Simulation summary

* Se2W [R-3m, No. 166]: HSE06+D3(BJ) calculated band gap 0.00 eV [experiment: Se2W (2H, P63/mmc): band gap = 1.2 eV]
* EuGe2P2 [R-3m]: HSE06 calculated band gap 0.00 eV
* CsOsF6 [R-3m], -0.5% uniaxial strain along [1-100]: DD-RSH-CAM calculated band gap 8.15 eV
* IrSn2 [Fm-3m, No. 225], -0.75% biaxial strain in the (110) plane: HSE12s calculated band gap 0.00 eV [experiment: unstrained IrSn2 (Fm-3m): band gap = 0 eV (a metal, no gap)]